First-principles data

HSE06 predicts that MoPt2 (space group Immm) (-2% uniaxial strain along [010]) has a density of states within about 0.2 eV of the Fermi energy of 0.475 states/eV per atom, an avg. Fermi velocity v_F of 6.426 10⁵ m/s, a strain energy per atom of 5.531 meV/atom and a stress along the uniaxial loading direction (positive for tension) of -6.031 GPa.

r²SCAN predicts that InAl2 (space group I4/mmm) (remark: doubtful) has an avg. Fermi velocity v_F of 12.13 10⁵ m/s.

r²SCAN predicts that ZrN (space group P-62m, no. 189) (-1.2% biaxial strain in the (0001) plane) has a lowest ω_opt(Γ) (< 0 if imaginary) of 139.1 1/cm.

r²SCAN gives orthorhombic AgCNS (-2% biaxial strain in the (001) plane) a lattice parameter along the a axis of 6.805 angstrom, a b lattice parameter of 11.03 angstrom, a unit cell dimension c of 4.281 angstrom, a density ρ of 3.430 g/cc, a mean NN distance of 1.544 angstrom and a shortest Ag–neighbor distance in the first coordination shell of 2.192 angstrom. In the lab, AgCNS (Pnnm) shows a = 7.043, b = 11.219, c = 4.083 Å (diffraction, on the paper's own axes). In the lab, unstrained AgCNS (C2/c) shows a density of 3.746 g/cm³.

SCAN predicts that NaLiGa2Se4 (space group I-4) (remark: doubtful: it includes the strain energy of another functional's geometry) has an E_form of -0.97 eV per atom.

RPA@r2SCAN predicts that fluorite-type PtIn₂ has an E_form of -0.54 eV per atom.

GGA-PBEsol gives Li₂Te (space group P4/nmm, no. 129) (remark: without LO-TO splitting) a maximum zone-center phonon frequency (no LO-TO splitting) of 407 1/cm.

mTASK gives IrSbTe (space group P2₁3, no. 198) a theoretical E_g (direct) of 1.545 eV.

GGA-PBEsol predicts that Ca₂CdAsSb (space group Cmc2₁, no. 36) (on the lattice of Ca2MgAsSb) (remark: without LO-TO splitting) has a maximum zone-center phonon frequency (no LO-TO splitting) of 218 1/cm.

HSE06+D3(BJ) predicts that ordered HgGaSe₁.₅Te₀.₅ (space group R3m, no. 160) (on the lattice of In2Ga2Se3Te) (remark: doubtful) has a theoretical bandgap of 0.23 eV.

SevenNet-0 (machine-learned potential) predicts that SrAl₂O₄ (space group Pnma, no. 62) has a bulk modulus B_0 of 159 GPa.

HSE06 gives KRbLaYTe₄ (space group P2/m, no. 10) a theoretical bandgap of 2.12 eV.

rVV10 predicts that HfPtSe₃Te (space group P3m1, no. 156) (+1.5% biaxial strain in the (0001) plane) has a density of states within about 0.2 eV of the Fermi energy of 0.185 states/eV per atom, a strain energy per atom of 4.468 meV/atom and an average in-plane stress (σ_xx + σ_yy)/2 (tensile > 0) of 1.850 GPa.

r²SCAN predicts that TiAlSe (space group P4/nmm, no. 129) has an E_form of -0.71 eV per atom.

PET-OMat-S (machine-learned potential) predicts that HgAl4Sb4S (space group R3m) has a G_Hill of 24.81 GPa, a Young's modulus E in the Hill approximation of 63.37 GPa, a single-crystal elastic constant C11 of 83.55 GPa, a single-crystal elastic constant C12 of 29.50 GPa, a single-crystal elastic constant C13 of 26.55 GPa and a single-crystal elastic constant C33 of 94.86 GPa.

HSE06 predicts that Cd₂SnSe₃S (space group Cm, no. 8) has a theoretical bandgap of 2.09 eV.

HSE12s predicts that Ca₂Fe₂Ge₂C (space group C2/m, no. 12) has a theoretical bandgap of 0.00 eV.

GGA-PBEsol predicts that ordered GaTe₀.₅S₀.₅ (space group R3m, no. 160) has a density of states within about 0.2 eV of the Fermi energy of 0.261 states/eV per atom and an avg. Fermi velocity v_F of 7.071 10⁵ m/s.

r²SCAN gives ZnGa2SSe3 (space group P1) an ε_∞ (isotropic average) of 6.428 and a zero-frequency electronic refractive index (directional average) of 2.535.

HSE06 predicts that Ge₄Sn₂SeTe₅ (space group P3m1, no. 156) has a theoretical bandgap of 0.64 eV.

GGA-PBEsol predicts that Ba₂Zn₃Ga (space group Pmm2, no. 25) has an E_form of -0.22 eV per atom.

PET-OMAD-S (machine-learned potential) gives MgZrPdAg (space group F-43m) (remark: without LO-TO splitting) a maximum zone-center phonon frequency (no LO-TO splitting) of 250 1/cm.

GGA-PBEsol predicts that Nb4InSiC2 (space group P-6m2) (remark: without LO-TO splitting) has a maximum zone-center phonon frequency (no LO-TO splitting) of 631 1/cm.

r²SCAN predicts that YNaO2 (space group C2/m) has a density ρ of 4.333 g/cc, a mean NN distance of 2.345 angstrom, a lattice parameter along the a axis of 5.894 angstrom, a b lattice parameter of 3.403 angstrom, a unit cell dimension c of 5.837 angstrom and a conventional-cell β of 109.6 °.

r2SCAN-L predicts that Y₂TeH₄ (space group R-3m, no. 166) has an average volume per atom of 13.7 Å^3/atom.

GGA-PBEsol gives ordered Mg₂In₀.₅Ga₀.₅BiN₄ (space group Pm, no. 6) (remark: without LO-TO splitting) a maximum zone-center phonon frequency (no LO-TO splitting) of 623 1/cm.

r2SCAN+SOC predicts that Pd₃Cu₂Ge (space group Cmmm, no. 65) has an average volume per atom of 13.7 Å^3/atom.

r²SCAN predicts that YGa (space group Cmcm, no. 63) (on the lattice of YSi) (remark: without LO-TO splitting) has a maximum zone-center phonon frequency (no LO-TO splitting) of 234 1/cm.

GGA-PBEsol gives Na₂BeGeS₄ (space group I-4, no. 82) a highest Γ-point phonon frequency of the simulation cell of 548.9 1/cm and a m_h* (harmonic average over directions) of 0.617 m0.

r²SCAN predicts that CaYAuTe₃ (space group Cmcm, no. 63) has a density ρ of 6.658 g/cc, a mean NN distance of 2.900 angstrom, a lattice parameter along the a axis of 4.282 angstrom, a b lattice parameter of 14.47 angstrom, a unit cell dimension c of 11.41 angstrom and a mean Au–neighbor distance (4 nearest neighbors) of 2.781 angstrom.

WC gives Mo₂VN₃ (space group Amm2, no. 38) a density of states within about 0.2 eV of the Fermi energy of 0.489 states/eV per atom.

GGA-PBEsol predicts that ScTaO₄ (space group C2/c, no. 15) (on the lattice of LuTaO4) has a low-frequency dielectric constant of 41.7.